PBE predicts that Fe2PtPd (space group P4/mmm) (↑↓↑↓ spin stacking of (110) planes) has a DOS within ~0.4 eV of EF of 0.950 states/eV per atom and a max. atomic spin moment ms of 2.899 μB.

Experiment gives YCo3 (R-3m) an ordered moment of 0.55 μB (single crystal, for Co, polarised neutron diffraction). PBEsol predicts that YCo3 (space group R-3m) has a DOS within ~0.4 eV of EF of 1.351 states/eV per atom, a spin polarization near the Fermi level of -54.47 % and a max. atomic spin moment ms of 1.394 μB.

r2SCAN gives PdRh2O4 (space group Fd-3m) (remark: doubtful) a DOS within ~0.4 eV of EF of 0.825 states/eV per atom.

PBEsol gives NbWTi2O8 (space group Immm) a DOS within ~0.4 eV of EF of 0.491 states/eV per atom.

PBEsol gives Ga6NP3Sb2 (space group P3m1) (cell parameters taken from In6NP3Sb2) a DOS within ~0.4 eV of EF of 0.145 states/eV per atom.

PBEsol gives Ti2NbVO8 (space group C2/m) a DOS within ~0.4 eV of EF of 0.370 states/eV per atom, a spin polarization near the Fermi level of 74.02 % and a max. atomic spin moment ms of 1.381 μB.

LDA predicts that Cr2Ti2C3Si (space group P3m1) has a DOS within ~0.4 eV of EF of 0.670 states/eV per atom, a spin polarization near the Fermi level of 5.36 % and a max. atomic spin moment ms of 0.401 μB.

BLYP gives WMoGe2Si2 (space group Cm) (-1% isotropic strain within the (010) plane) a DOS within ~0.4 eV of EF of 0.194 states/eV per atom.